Calculated properties

crystal  space group  system  theory  remark  result  lab value
Ru$_{4}$CuNi  P3m1, No. 156  -  r2SCAN  -  mass per unit volume 11.31 g/cm3; mean nearest-neighbour distance 2.573 angstrom; unit cell dimension a 2.665 angstrom; lattice constant c 12.57 angstrom; mean distance d$_{avg}$ of the 12 nearest atoms from the Cu site 2.655 angstrom  -
Mn$_{3}$FePd$_{4}$  P4/mmm, No. 123  -  PBEsol  not the ground state  elastic modulus C$_{44}$ 97.20 GPa; polycrystalline Poisson's ratio ν (Hill average) 0.326; v$_{L}$ (polycrystal) 5.117 km/s; transverse acoustic velocity v$_{T}$ in polycrystalline form 2.602 km/s; Debye temperature derived from elastic moduli 359.4 K  -
Hf$_{5}$Pd  Cmmm, No. 65  -  rSCAN  doubtful: it includes the strain energy of another functional's geometry  E$_{form}$ -0.15 eV per atom  -
Ga$_{2}$Al$_{4}$P$_{3}$Sb$_{3}$  P$\bar{4}$m2, No. 115  -3.6% biaxial strain in the (001) plane, other dimensions held  HSE06  -  mean nearest-neighbour distance 2.409 angstrom; minimum first-shell distance around Ga 2.365 angstrom; distance from Ga to its farthest first-shell neighbor 2.547 angstrom  -
MgMnSe$_{2}$  P$\bar{4}$m2, No. 115  at 3 GPa  GW (G0W0@HSE06)  -  computed energy band gap 3.18 eV  -
inverse Heusler Fe$_{2}$CoGe  -  -  r2SCAN  -  E$_{form}$ -0.12 eV per atom  -
Pd2TeSeS2  P1  ordered P1 structure with 44% unlike-atom pairs  PBEsol  -  mass per unit volume 6.323 g/cm3; mean nearest-neighbour distance 2.331 angstrom; unit cell dimension a 8.143 angstrom; lattice constant b 8.155 angstrom; lattice constant c 9.533 angstrom  -
Y$_{5}$Ti$_{3}$N$_{8}$  I4/mmm, No. 139  C2/m order with 58% unlike pairs  LDA  doubtful: it includes the strain energy of another functional's geometry  energy per atom referenced to the R$\bar{3}$m atomic arrangement 78.52 meV/atom  -
Sb5BP6  C2/m  -  AM05  -  atomic volume 21.3 A^3/atom  -
Ag$_{4}$Pb  C2/m, No. 12  -  r2SCAN  -  unit cell dimension a 10.56 angstrom; lattice constant b 3.435 angstrom; lattice constant c 7.508 angstrom; β (conventional cell) 133.9 deg  -
CuMnO$_{2}$  P$\bar{1}$, No. 2  -1% uniaxial strain along [100]  r2SCAN  -  unit cell dimension a 2.849 angstrom; lattice constant b 3.133 angstrom; lattice constant c 5.901 angstrom; mass per unit volume 5.472 g/cm3; mean nearest-neighbour distance 1.854 angstrom; minimum first-shell distance around Cu 1.833 angstrom  CuMnO2 (triclinic distorted delafossite, C-1 setting, P-1): a = 5.575, b = 2.88, c = 5.893 Å (2 K, neutron powder diffraction, on the paper's own axes); unstrained CuMnO2 (crednerite, C2/m): density 5.34 g/cm³
C6H8N8O8  C2/m  at 6 GPa  rVV10  doubtful: the cell isn't fully relaxed  reciprocal of the direction-averaged inverse hole effective mass 0.967 m₀  -
Au2GeSe3  Imm2  -  r2SCAN  -  mass per unit volume 7.697 g/cm3; mean nearest-neighbour distance 2.459 angstrom; unit cell dimension a 4.261 angstrom; lattice constant b 12.12 angstrom; lattice constant c 5.874 angstrom; mean distance d$_{avg}$ of the 4 nearest atoms from the Au site 2.598 angstrom  -
NbMoPt$_{6}$  P4/mmm, No. 123  -  PET-OMat-S (machine-learned potential)  -  atomic volume 15.8 A^3/atom  -
CS2  Cmce  -  QSGW  -  computed direct gap E$_{g}$,dir 6.495 eV  -
Nb$_{8}$Si  I4/mmm, No. 139  -  HSE06  -  atomic volume 17.3 A^3/atom  -
FeGaAl  I4mm, No. 107  -  PET-OMat-S (machine-learned potential)  -  isotropic shear modulus μ (Hill approximation) 72.30 GPa; E$_{VRH}$ 182.5 GPa; elastic modulus C$_{11}$ 168.9 GPa; elastic modulus C$_{12}$ 102.9 GPa; elastic modulus C$_{13}$ 103.1 GPa; elastic modulus C$_{33}$ 197.0 GPa  -
Ni$_{5}$GaP  P4/mmm, No. 123  on the lattice of Pd5GaP  r2SCAN  -  computed energy band gap 0.00 eV  -
MnBGe  P2$_{1}$/m, No. 11  on the lattice of MnBSi  r2SCAN+rVV10  -  mean density of states in a window of roughly ±0.2 eV centred on E$_{F}$ 0.170 states/eV per atom  -
BaAl$_{4}$O$_{7}$  C2/c, No. 15  -  HSE06  -  computed energy band gap 5.44 eV  -
SnCl$_{2}$F  I4/mmm, No. 139  on the lattice of PbCl2F  PBEsol+D3(BJ)  -  computed direct gap E$_{g}$,dir 1.861 eV  -
C15 TiCr$_{2}$  -  +2.4% uniaxial strain along [111]  MGGAC  doubtful: the k-mesh, or the interpolation on it, may be too coarse  mean density of states in a window of roughly ±0.2 eV centred on E$_{F}$ 0.486 states/eV per atom  -
Sr$_{3}$Mn$_{2}$O$_{7}$  I4/mmm, No. 139  -  r2SCAN  -  total magnetic moment per atom 0.00 Bohr magnetons per atom  -
Ba3NaMg4  P4/mmm  -  HSE06  -  mean density of states in a window of roughly ±0.2 eV centred on E$_{F}$ 0.657 states/eV per atom  -
Cu3FePdNi3  P4mm  -  PBEsol  -  mean density of states in a window of roughly ±0.2 eV centred on E$_{F}$ 1.009 states/eV per atom; spin polarization around the Fermi energy -37.76 %; largest atomic spin magnetic moment 2.727 μ_B  -
CoSn$_{2}$ (cobalt distannide)  I4/mcm, No. 140  +0.8% biaxial strain in the (100) plane  r2SCAN  -  mean density of states in a window of roughly ±0.2 eV centred on E$_{F}$ 0.468 states/eV per atom; E$_{strained}$ − E$_{unstrained}$ 1.793 meV/atom; avg. in-plane stress (+ = tension) 1.925 GPa  -
Sc4SbTe3  Pmm2  -  MACE-MPA-0 (machine-learned potential)  -  lowest optical phonon frequency at Γ (imaginary shown as negative) 42.14 cm^-1  -
ordered PbS$_{0.25}$Te$_{0.75}$  R$\bar{3}$m, No. 166  -1.5% biaxial strain in the (0001) plane  GW (G0W0@r2SCAN)  -  computed energy band gap 0.66 eV  -
Ba$_{4}$AsTe$_{3}$  Pm$\bar{3}$m, No. 221  -  PET-MAD-S 1.6 (machine-learned potential)  without LO-TO splitting  highest optical phonon frequency at Γ 114 cm^-1  -
Sr$_{3}$Pd  P6$_{3}$22, No. 182  -  r2SCAN  -  E$_{form}$ -0.37 eV per atom  -
Ru2IrO6  P-3m1  -0.8% biaxial strain in the (0001) plane  r2SCAN  -  mean density of states in a window of roughly ±0.2 eV centred on E$_{F}$ 0.353 states/eV per atom; E$_{strained}$ − E$_{unstrained}$ 1.613 meV/atom; avg. in-plane stress (+ = tension) -3.142 GPa  -
NaCrHfTe$_{4}$  Cm, No. 8  -  SevenNet-0 (machine-learned potential)  -  E$_{form}$ -0.68 eV per atom  -